DFT results

Compound  Symmetry  Functional  Result  experiment
Ca₂Po₅Te  P4/mmm  r²SCAN  density 7.18 g/cm³; energy above competing phases 134 meV/atom; cohesive energy 2.93 eV/atom; states at Fermi level 0.29 per eV per atom  -
2H-LiNbS₂  P6₃/mmc  r²SCAN+D3  magnetic moment 0.00 μB per atom  -
orthorhombic Sr2Si  Pnma  r²SCAN  volume 33.4 Å³ per atom  volume = 33.35 Å³/atom (diffraction)
CaCd₂P₂  P-3m1  r²SCAN+rVV10  lowest optical vibration at Γ 78 cm⁻¹; highest vibration at Γ, with the longitudinal shift 315 cm⁻¹  -
Ag₃HS₂  R-3m  r²SCAN  calculated Kane energy of the transition across the least direct gap 0.00 eV; calculated height of the onset of absorption above the band gap 0.57 eV  -
Nb₃VB₄O₁₆  P-4m2  r²SCAN  electronic permittivity by r2SCAN 6.50  -
ScCuAsCl  P-3m1  r²SCAN  calculated band gap 0.90 eV  -
In₂Sn  I4/mmm  r²SCAN  magnetic moment 0.00 μB per atom  -